Computed values

* SmSI-type hafnium nitride chloride: PBE+D3(BJ) unit-cell parameter a 3.564 Å, c lattice constant 27.56 Å, mass per unit volume 7.490 g/cm³, mean distance to the closest neighbouring atom 2.315 Å; vs experiment: a = 3.577, c = 27.711 Å (single crystal, single-crystal X-ray diffraction)
* monoclinic In$_{7}$P$_{4}$As$_{3}$ [Cm], biaxially strained by +2.4% in the (001) plane: PBEsol unit-cell parameter a 18.79 Å, length of lattice vector b 4.317 Å, c lattice constant 10.22 Å, mass per unit volume 5.011 g/cm³, mean distance to the closest neighbouring atom 2.579 Å, minimum first-shell coordination distance d$_{min}$ of P 2.558 Å
* orthorhombic Fe-Co-Ni compound FeCoNi$_{2}$ [Pmm2], -0.5% uniaxial strain parallel to [001]: PBE unit-cell parameter a 2.501 Å, length of lattice vector b 3.530 Å, c lattice constant 5.051 Å, mass per unit volume 8.646 g/cm³, mean distance to the closest neighbouring atom 2.481 Å, minimum first-shell coordination distance d$_{min}$ of Ni 2.474 Å
* ReRh [P4/mmm]: PBE unit-cell parameter a 2.695 Å, c lattice constant 3.958 Å, mass per unit volume 16.70 g/cm³, mean distance to the closest neighbouring atom 2.695 Å, minimum first-shell coordination distance d$_{min}$ of Re 2.695 Å, distance from rhenium to the furthest atom in its first coordination sphere 2.747 Å
* tetragonal zinc cadmium tin oxide (Zn$_{2}$Cd$_{3}$Sn$_{3}$O$_{8}$) [P4mm]: rev-vdW-DF2 unit-cell parameter a 4.022 Å, c lattice constant 16.23 Å, mass per unit volume 6.022 g/cm³, mean distance to the closest neighbouring atom 2.164 Å
* trigonal In$_{4}$PSb$_{3}$ [P3m1], biaxially strained by +0.8% in the (0001) plane: PBEsol unit-cell parameter a 4.523 Å, c lattice constant 14.71 Å, mass per unit volume 5.448 g/cm³, mean distance to the closest neighbouring atom 2.725 Å, minimum first-shell coordination distance d$_{min}$ of P 2.564 Å, distance from phosphorus to the furthest atom in its first coordination sphere 2.696 Å
* rhombohedral VYN$_{2}$Br$_{2}$ [R3m], under 1 GPa pressure: PBE+D3(BJ) unit-cell parameter a 3.605 Å, c lattice constant 28.03 Å, mass per unit volume 5.173 g/cm³, mean distance to the closest neighbouring atom 2.244 Å, minimum first-shell coordination distance d$_{min}$ of Y 2.207 Å, distance from yttrium to the furthest atom in its first coordination sphere 2.337 Å
* tetragonal neodymium zinc titanium oxide (Nd$_{2}$ZnTiO$_{6}$) [P4/mmm]: PBEsol unit-cell parameter a 3.844 Å, c lattice constant 7.878 Å, mass per unit volume 7.100 g/cm³, mean distance to the closest neighbouring atom 2.057 Å
* TiYAl2O6 [P4/mmm], at 20 GPa: PBEsol unit-cell parameter a 3.552 Å, c lattice constant 7.063 Å, mass per unit volume 5.343 g/cm³, mean distance to the closest neighbouring atom 1.909 Å
* beta-tin selenide: rev-vdW-DF2 unit-cell parameter a 4.265 Å, length of lattice vector b 11.76 Å, c lattice constant 4.272 Å, mass per unit volume 6.128 g/cm³, mean distance to the closest neighbouring atom 2.742 Å, minimum first-shell coordination distance d$_{min}$ of Se 2.742 Å; vs experiment: SnSe (Pnma): density = 6.179 g/cm³ (273 K)
* YSc4N5 [Immm], +1.5% biaxial strain in the (001) plane: PBE unit-cell parameter a 3.292 Å, length of lattice vector b 4.680 Å, c lattice constant 16.15 Å, mass per unit volume 4.522 g/cm³, mean distance to the closest neighbouring atom 2.273 Å, minimum first-shell coordination distance d$_{min}$ of N 2.249 Å
* V2Cd10Al3 [Pnnm]: PBE unit-cell parameter a 11.90 Å, length of lattice vector b 17.29 Å, c lattice constant 3.010 Å
* tetragonal gold nickel oxide (AuNiO$_{2}$) [P$\bar{4}$m2]: PBEsol unit-cell parameter a 2.918 Å, c lattice constant 11.08 Å, mass per unit volume 10.12 g/cm³, mean distance to the closest neighbouring atom 1.980 Å, minimum first-shell coordination distance d$_{min}$ of Au 2.145 Å, distance from gold to the furthest atom in its first coordination sphere 2.153 Å
* trigonal PtCr$_{2}$Se$_{2}$Te$_{4}$ [P3m1]: rev-vdW-DF2 unit-cell parameter a 3.847 Å, c lattice constant 16.68 Å, mass per unit volume 7.512 g/cm³, mean distance to the closest neighbouring atom 2.622 Å, minimum first-shell coordination distance d$_{min}$ of Te 2.671 Å, distance from tellurium to the furthest atom in its first coordination sphere 2.724 Å
* tetragonal strontium iron vanadium oxide (Sr$_{2}$FeVO$_{6}$) [P4/mmm], under 8 GPa pressure: PBEsol unit-cell parameter a 3.765 Å, c lattice constant 7.473 Å, mass per unit volume 5.925 g/cm³, mean distance to the closest neighbouring atom 2.012 Å, minimum first-shell coordination distance d$_{min}$ of V 1.833 Å, distance from vanadium to the furthest atom in its first coordination sphere 1.883 Å
* hexagonal scandium cobalt telluride (Sc$_{6}$CoTe$_{2}$) [P$\bar{6}$2m], -1.5% uniaxial strain parallel to [0001]: PBEsol unit-cell parameter a 7.682 Å, c lattice constant 3.641 Å, mass per unit volume 5.211 g/cm³, mean distance to the closest neighbouring atom 2.804 Å, minimum first-shell coordination distance d$_{min}$ of Co 2.570 Å, distance from cobalt to the furthest atom in its first coordination sphere 2.570 Å; vs experiment: unstrained Sc6CoTe2 (P-62m): a = 7.718 Å (polycrystal, 295 K, powder X-ray diffraction)
* BiS2 [C2/m], +2% biaxial strain in the (001) plane: PBE+D3(BJ) unit-cell parameter a 16.11 Å, length of lattice vector b 4.077 Å, c lattice constant 11.19 Å, mass per unit volume 6.345 g/cm³, mean distance to the closest neighbouring atom 2.462 Å, minimum first-shell coordination distance d$_{min}$ of S 2.059 Å
* In2GaN3 [P3m1]: LDA unit-cell parameter a 3.386 Å, c lattice constant 16.62 Å, mass per unit volume 6.870 g/cm³, mean distance to the closest neighbouring atom 2.028 Å, minimum first-shell coordination distance d$_{min}$ of In 2.101 Å, distance from indium to the furthest atom in its first coordination sphere 2.157 Å
* monoclinic SnSi$_{2}$Ge$_{3}$ [Cm]: PBEsol unit-cell parameter a 21.13 Å, length of lattice vector b 4.057 Å, c lattice constant 7.022 Å, mass per unit volume 4.594 g/cm³, mean distance to the closest neighbouring atom 2.437 Å
* hexagonal zirconium iron telluride (Zr$_{6}$FeTe$_{2}$) [P$\bar{6}$2m], -3% uniaxial strain parallel to [1$\bar{1}$00]: PBEsol unit-cell parameter a 7.582 Å, c lattice constant 3.592 Å, mass per unit volume 7.816 g/cm³, mean distance to the closest neighbouring atom 2.765 Å, minimum first-shell coordination distance d$_{min}$ of Te 2.912 Å, distance from tellurium to the furthest atom in its first coordination sphere 3.018 Å; vs experiment: unstrained Zr6FeTe2 (P-62m): a = 7.752, c = 3.626 Å (single crystal, single-crystal diffraction)
* cubic barium calcium titanium oxide (BaCaTi$_{2}$O$_{6}$) [Fm$\bar{3}$m], biaxially strained by -0.75% in the (111) plane: r²SCAN unit-cell parameter a 7.829 Å, mass per unit volume 5.109 g/cm³, mean distance to the closest neighbouring atom 2.117 Å, minimum first-shell coordination distance d$_{min}$ of O 1.957 Å, distance from oxygen to the furthest atom in its first coordination sphere 1.958 Å, (111) out-of-plane strain 0.462 %
* monoclinic Ag-Pd-Ni-Sn compound Ag$_{4}$PdNiSn$_{2}$ [Pm], biaxially strained by -1% in the (001) plane: PBEsol unit-cell parameter a 4.991 Å, length of lattice vector b 4.538 Å, c lattice constant 5.842 Å, mass per unit volume 10.47 g/cm³, mean distance to the closest neighbouring atom 2.768 Å, minimum first-shell coordination distance d$_{min}$ of Sn 2.745 Å
* rhombohedral Li$_{5}$F$_{3}$Cl$_{2}$ [R$\bar{3}$m], under 6 GPa pressure: r²SCAN unit-cell parameter a 3.105 Å, c lattice constant 36.92 Å, mass per unit volume 2.627 g/cm³, mean distance to the closest neighbouring atom 2.128 Å, minimum first-shell coordination distance d$_{min}$ of Cl 2.345 Å, distance from chlorine to the furthest atom in its first coordination sphere 2.345 Å
* trigonal SnHfSSe$_{3}$ [P3m1], biaxially strained by +3% in the (0001) plane: PBE+D3(BJ) unit-cell parameter a 3.854 Å, c lattice constant 11.84 Å, mass per unit volume 6.173 g/cm³, mean distance to the closest neighbouring atom 2.677 Å, minimum first-shell coordination distance d$_{min}$ of S 2.576 Å, distance from sulfur to the furthest atom in its first coordination sphere 2.576 Å
* orthorhombic FeAs$_{2}$ (iron diarsenide) [Pnnm]: PBEsol unit-cell parameter a 5.244 Å, length of lattice vector b 5.906 Å, c lattice constant 2.841 Å, mass per unit volume 7.765 g/cm³, mean distance to the closest neighbouring atom 2.327 Å; vs experiment: a = 5.268, b = 5.963, c = 2.901 Å (diffraction, on the paper's own axes), density = 7.48 g/cm³ (loellingite, 298 K)
* tetragonal barium zirconium niobium oxide (Ba$_{2}$ZrNbO$_{6}$) [P4/mmm], relaxed from P4/mmm: PBE unit-cell parameter a 4.172 Å, c lattice constant 8.362 Å, mass per unit volume 6.329 g/cm³, mean distance to the closest neighbouring atom 2.243 Å, closest interatomic contact involving niobium 2.041 Å
* SiGe2N4 [P21/m]: r²SCAN unit-cell parameter a 7.877 Å, length of lattice vector b 3.020 Å, c lattice constant 7.900 Å, mass per unit volume 4.660 g/cm³, mean distance to the closest neighbouring atom 1.774 Å, lattice angle β of the conventional cell 119.6 deg
* hexagonal Pd$_{4}$GeSi [P$\bar{6}$], biaxially strained by -0.75% in the (0001) plane: r²SCAN unit-cell parameter a 6.538 Å, c lattice constant 7.075 Å, mass per unit volume 10.01 g/cm³, mean distance to the closest neighbouring atom 2.490 Å, minimum first-shell coordination distance d$_{min}$ of Ge 2.444 Å, distance from germanium to the furthest atom in its first coordination sphere 2.754 Å
* monoclinic platinum molybdenum telluride (PtMoTe$_{4}$) [P2/m], under 1 GPa pressure: rev-vdW-DF2 unit-cell parameter a 5.727 Å, length of lattice vector b 3.734 Å, c lattice constant 7.105 Å, mass per unit volume 8.766 g/cm³, mean distance to the closest neighbouring atom 2.709 Å, mean Te-site bond distance (CN = 3) 2.722 Å
* monoclinic nickel tin antimonide (Ni$_{3}$Sn$_{2}$Sb$_{2}$) [Cm], biaxially strained by -1.6% in the (001) plane: PBEsol unit-cell parameter a 11.93 Å, length of lattice vector b 3.967 Å, c lattice constant 5.324 Å, mass per unit volume 8.915 g/cm³, mean distance to the closest neighbouring atom 2.545 Å, minimum first-shell coordination distance d$_{min}$ of Ni 2.476 Å
* monoclinic potassium nickel cobalt oxide (K$_{4}$NiCo$_{2}$O$_{6}$) [C2/m]: PBE+U unit-cell parameter a 9.072 Å, length of lattice vector b 6.199 Å, c lattice constant 7.994 Å, lattice angle β of the conventional cell 90.40 deg
* RbPbI2Br [Pmmm], at 2 GPa: LDA unit-cell parameter a 4.130 Å, length of lattice vector b 5.556 Å, c lattice constant 8.115 Å, mass per unit volume 5.586 g/cm³, mean distance to the closest neighbouring atom 3.131 Å, minimum first-shell coordination distance d$_{min}$ of Rb 3.867 Å